Pd19Tl5 (Pmmm), (312) surface
functional: RPBE
ΔE_H (RPBE): -0.48 eV
RPBE-calculated adsorption energy E_ads for OH: 0.76 eV
H adsorption energy minus OH adsorption energy (RPBE): -1.24 eV

beryllium telluride BeTe (P6₃mc)
functional: r2SCAN
compression modulus: 59 GPa
measured: BeTe (F-43m): bulk modulus = 66.8 GPa

MnP-type PtGe (Pnma)
functional: r2SCAN
theoretical density: 13.54 g cm⁻³
energy relative to competing phases: -32 meV per atom
cohesive energy (E_coh): 5.25 eV/atom
Fermi-level density of states: 0.24 per eV per atom

Mg3Pt6HgGa2 (I4/mmm)
functional: r2SCAN
atomic volume: 15.5 Å3/atom

La₃Bi₅O₈I₄Cl₄ (P4mm)
functional: r2SCAN+rVV10
formation energy: -2.08 eV/atom

magnesium nickel boride Mg₃Ni₂₀B₆ (Fm3̄m), (111) surface plane
functional: RPBE
ΔE_C (RPBE): 2.23 eV
ΔE_O (RPBE): -0.37 eV
ΔE_C* − ΔE_O* (RPBE): 2.61 eV

wollastonite (CaSiO₃) (P1̄)
functional: HSE06
atomic volume: 13.3 Å3/atom
measured: volume = 13.26 Å³/atom (diffraction)

Lu₄Bi₂Mg₅Ge₅O₂₄ (I4̄2d)
functional: r2SCAN
atomic volume: 11.8 Å3/atom